[DFT (r2SCAN)] WCdCa5O6F6 in P1: theoretical density = 4.55 g/cm^3, energy above the lowest-energy combination of other phases = 59 meV per atom, E_coh = 5.54 eV/atom
[DFT (r2SCAN)] diiron arsenide (Fe2As) in R-3m: theoretical density = 7.54 g/cm^3, energy above the lowest-energy combination of other phases = 36 meV per atom, E_coh = 4.11 eV/atom, total DOS at the Fermi energy = 0.40 per eV per atom
[DFT (r2SCAN)] MgZn7O8 in Cm: theoretical density = 5.36 g/cm^3, energy above the lowest-energy combination of other phases = 12 meV per atom, E_coh = 3.96 eV/atom
[r²SCAN+rVV10] Be8Se9 in Cm: mean atomic volume = 17.9 A^3/atom
[r²SCAN+U] ThMn7Ag8F48 in P-1: bulk modulus B_0 = 29 GPa
[hybrid DFT (HSE06)] InNdBa3O6 in R-3c: E_f = -2.48 eV/atom
[DFT (r2SCAN)] ZrRuIrGa in Pmmm, (111) surface: work function Φ = 4.53 eV
[DFT (r2SCAN)] ZrSc2CsTe2 in P4/mmm: G = 29 GPa, Young's modulus of elasticity = 72 GPa
[hybrid DFT (HSE06)] NdKTe2 in R-3m: mean atomic volume = 37.8 A^3/atom; vs measured: volume 36.97 Å³/atom (diffraction)
[DFT (r2SCAN)] Sn2AlCu2Li4BS10(310) surface in P2221: ionization potential = 5.22 eV
[DFT (r2SCAN)] Ti2W2B4C3 in R-3m: theoretical density = 8.82 g/cm^3, E_coh = 7.15 eV/atom, total DOS at the Fermi energy = 0.04 per eV per atom
[r²SCAN+rVV10] Sn3MnO8(211) surface in P2/c: surface energy = 1.77 J m⁻²